Simulation summary

DFT (PBEsol) gives ZrTiGe₂O₈ [Immm, no. 71] an enthalpy of formation of -2.5 eV per atom.

WC gives B1 ZrN (remark: doubtful: it includes the strain energy of another functional's geometry) an enthalpy of formation of -2.0 eV per atom. Experimentally, it has a formation enthalpy of -87 kcal/mol (298 K).

DFT (PBEsol) gives Ta3Si5Ge [C2] an enthalpy of formation of -0.5 eV per atom.

DFT-LDA predicts that MgZnO2 [P4/mmm] has an enthalpy of formation of -2.2 eV per atom.

DFT-LDA gives Y₃Sb₂P [Immm, no. 71] an enthalpy of formation of -1.4 eV per atom.

r2SCAN meta-GGA gives NbMoC₂ [P3̄m1, no. 164] an enthalpy of formation of -0.1 eV per atom.

PBE+D3(BJ) gives a nanosheet of ScSbSTe₂ [R3m, no. 160] (1L) an enthalpy of formation of -0.7 eV per atom.

PET-OMat-S (machine-learned potential) gives Ga6N5P [Cm] an enthalpy of formation of -0.4 eV per atom.

AM05 predicts that ZrPI [P3m1, no. 156] (remark: doubtful: it includes the strain energy of another functional's geometry) has an enthalpy of formation of -0.9 eV per atom.

DFT-LDA gives CdZn₂O₃ [R3, no. 146] (remark: doubtful: it includes the strain energy of another functional's geometry) an enthalpy of formation of -1.5 eV per atom.

SevenNet-0 (machine-learned potential) predicts that HfWN2 [P-3m1] has an enthalpy of formation of -0.9 eV per atom.

r2SCAN meta-GGA gives vacancy-ordered double perovskite Rb₂PtCl₆ (remark: doubtful: it includes the strain energy of another functional's geometry) an enthalpy of formation of -1.5 eV per atom. As measured, Rb2PtCl6 (Fm-3m) has a formation enthalpy of -1245.6 kJ/mol (298 K).

AM05 gives In₂Ga₆P₆AsSb [Cm, no. 8] an enthalpy of formation of -0.3 eV per atom.

DFT (PBEsol) predicts that Rb₂Au₂I₃Cl₃ [P1, no. 1] has an enthalpy of formation of -0.9 eV per atom.

r2SCAN meta-GGA predicts that Sc4InAl3N8 [P2/m] has an enthalpy of formation of -1.5 eV per atom.

DFT (PBE) gives ordered W₀.₅Mo₀.₅O₃ [Pmn2₁, no. 31] (remark: doubtful: it includes the strain energy of another functional's geometry) an enthalpy of formation of -2.0 eV per atom.

DFT (PBEsol) gives tetragonal WSi2 [I4/mmm] (remark: doubtful: it includes the strain energy of another functional's geometry) an enthalpy of formation of -0.4 eV per atom. Experimentally, it has a formation enthalpy of -92 kJ/mol (MoSi2-type, C11b, 298 K).

DFT-LDA predicts that TaMo2SnSe6S2 [P-6m2] has an enthalpy of formation of -0.6 eV per atom.

SevenNet-0 (machine-learned potential) gives BiPO₄ [Cmcm, no. 63] an enthalpy of formation of -2.0 eV per atom. Experimentally, BiPO4 (monoclinic, P21/c) has a formation enthalpy of -1173 kJ/mol.

rVV10 predicts that a nanosheet of GeSb₂Se₂Te₂ [R3m, no. 160] (1L) (remark: doubtful: it includes the strain energy of another functional's geometry) has an enthalpy of formation of -0.1 eV per atom.

rev-vdW-DF2 gives WS₂ [P6₃/mmc, no. 194] an enthalpy of formation of -1.0 eV per atom. When it is measured, the formation enthalpy is -259.4 kJ/mol, or -0.8962 eV/atom (C7, 298.15 K).

DFT (PBE) predicts that a nanosheet of ZrTiN₂I₂ [Pmm2, no. 25] (1L) (remark: doubtful: it includes the strain energy of another functional's geometry) has an enthalpy of formation of -1.3 eV per atom.

LAK predicts that Zr₆FeTeS [P6̄, no. 174] has an enthalpy of formation of -0.5 eV per atom.

PET-OMat-S (machine-learned potential) predicts that ordered Al₀.₃₇₅In₀.₆₂₅N [Cm, no. 8] has an enthalpy of formation of -0.5 eV per atom.

DFT-LDA predicts that In5P3Sb2 [R3m] (remark: doubtful: it includes the strain energy of another functional's geometry) has an enthalpy of formation of -0.1 eV per atom.

PBEsol+D3(BJ) gives ZnSO₄ [I4̄, no. 82] (remark: doubtful: it relaxed to a cell whose proportions differ from the given one's by over 8%) an enthalpy of formation of -1.4 eV per atom. Measurements on ZnSO4 (orthorhombic, Pnma) find a formation enthalpy of -982.8 kJ/mol (298 K).

DFT-LDA predicts that ordered InAs₀.₂₅Sb₀.₇₅ [Amm2, no. 38] has an enthalpy of formation of -0.1 eV per atom.

DFT (PBEsol) predicts that CoAuInBi [Pmn21] has an enthalpy of formation of 0.1 eV per atom.

DFT-LDA predicts that Ta2S5 [C2/m] (remark: doubtful: it includes the strain energy of another functional's geometry) has an enthalpy of formation of -1.0 eV per atom.

DFT (PBE) predicts that AlH3 [Pnnm] (remark: doubtful: it includes the strain energy of another functional's geometry) has an enthalpy of formation of 0.0 eV per atom. As measured, it has a formation enthalpy of -7.1 kJ/mol (powder, DSC).

DFT (PBE) gives PbSnSSe [R3m] an enthalpy of formation of -0.5 eV per atom.

MACE-MPA-0 (machine-learned potential) gives HgTe [F4̄3m, no. 216] an enthalpy of formation of -0.2 eV per atom. As measured, it has a formation enthalpy of -7.6 kcal/mol (298 K).